DFT results

crystal & symmetry & system & theory & remark & result & expt. \\
\hline
Zn$_4$Cu$_2$Si$_2$O$_9$ & Cmc2$_1$ & - & r2SCAN meta-GGA & - & formation enthalpy -1.9 eV/atom & - \\
H|Ge1Si1|H at +0.02% strain with 8.5×10¹² holes per cm² & - & - & our DFT code (LDA, charged gate) & - & Stark contribution to the band-gap shift 11 meV & - \\
MgBaH$_4$ & Cmcm & - & rev-vdW-DF2 & - & mass per unit volume 3.44 g/cm^3; formation energy with respect to competing phases 6 meV per atom & - \\
KAs$_4$O$_6$I & P6/mmm & - & G0W0 with the Bethe-Salpeter equation (from r²SCAN) & estimated for the indirect exciton, with the direct one at 4.61 eV & calculated optical bandgap at the G0W0/BSE level 4.09 eV & - \\
ordered Mg$_{0.5}$Zn$_{0.5}$O & R$\bar{3}$m & - & HSE06 hybrid DFT & - & calculated band gap 4.5 eV & Mg0.5Zn0.5O (alloy, P63mc): band gap = 4.5 eV (film) \\
NaF & Pm-3m & (111) surface & r2SCAN meta-GGA & - & γ$_{surf}$ 0.5 J/m2 & - \\
Hf$_2$BCl$_2$ & R$\bar{3}$m & - & rev-vdW-DF2 & - & formation enthalpy -1.5 eV/atom & - \\
SrY₂IrPt & Pmmn, #59 & spin polarisation off & r²SCAN+rVV10 & - & formation enthalpy -0.8 eV/atom & - \\
Ir$_2$ThSi$_2$ & P4/nmm & - & r2SCAN meta-GGA & - & calculated band gap 0.0 eV & band gap = 0 eV (a metal, no gap) \\
MoSe2, doped with 10^20.7 cm⁻³ Nb, grown at 1100 °C with anion share 0.6 & - & - & VASP (PBEsol with hybrid band edges) & - & log₁₀ of the free-hole density n$_h$ in cm⁻³ 20.70; acceptor energy level 0.147 eV; solid solubility as log10(atoms/cm³) 20.77; dopant chemical potential relative to saturation -0.0432 eV & - \\
ThN$_2$H$_2$ & P$\bar{3}$m1 & - & r²SCAN+rVV10 & - & mass per unit volume 6.69 g/cm^3; atomisation energy per atom 5.14 eV/atom & ThN2H2 (R-3m): density = 7.01 g/cm³ (powder, X-ray density) \\
HfO2: polar orthorhombic HfO2 with 1 H added, in charge state +1, structure c37ad4 & - & - & our DFT code (PBEsol) & - & energy change from the start -0.67 eV & - \\
IrDySi & Pnma & - & r2SCAN meta-GGA & - & cell volume per atom 18 Å3/atom & volume = 17.72 Å³/atom (diffraction) \\
Mg2ZnO3 & I4/mmm & - & r2SCAN meta-GGA & - & cell volume per atom 9 Å3/atom & - \\
Sn knocked out of GaN at +1.5% strain & - & - & VASP (LDA) & - & minimum incident electron energy to displace an atom 869 keV; Frenkel-pair formation energy E$_{FP}$ 12.8 eV; energy barrier for return 0.129 eV; relaxation volume Ω$_{rel}$ of the pair 19.2 Å³ & - \\
(101) ZnPtCa surface & Pnma & - & r2SCAN meta-GGA & - & γ$_{surf}$ 0.9 J/m2 & - \\
TiN: the TiN(001) surface with 3 Al added and 1 N removed, structure dfc52c & - & - & our DFT code (PBEsol) & - & energy change from the start 0.40 eV & - \\
(110) CsCl-type Mg$_{0.5}$Hg$_{0.5}$ surface & - & - & r2SCAN meta-GGA & - & electron work function 4.0 eV & - \\
ZrMnFeSi₂ & I4̄m2, no. 119 & point defect Hᵢ & r2SCAN meta-GGA & - & H–host binding energy for a single guest atom -0.46 eV; effective volume of one added hydrogen atom 2.6 Å³; change in total magnetization of the cell upon insertion of one H atom 0.70 μB & - \\
IrLaSi$_3$ & I4mm & - & r2SCAN meta-GGA & - & mass per unit volume 7.61 g/cm^3; formation energy with respect to competing phases -60 meV per atom; atomisation energy per atom 5.90 eV/atom; Fermi-level density of states 0.31 per eV per atom & - \\
FeWP & Pnma & - & r2SCAN meta-GGA & the magnetic order is undecided & net magnetization 0.0 μB/atom & - \\
Ge in the Si(001) surface at a strain of −4% and Sb chemical potential Δμ = −0.08 eV & - & - & our DFT code (r²SCAN) & - & E$_{surf}$ 0.446 J/m2; surface-clearing potential -0.942 eV; phase-boundary distance 0.86 eV; ΔE$_{seg}$ -0.0548 eV & - \\
defect chalcopyrite HgGa2Se4 & I-4 & - & HSE06 hybrid DFT & - & calculated band gap 1.9 eV & band gap = 1.95 eV (300 K, unpolarized, optical absorption) \\
LiLaSb2 & P4/nmm & - & r²SCAN+rVV10 & - & net magnetization 0.0 μB/atom & - \\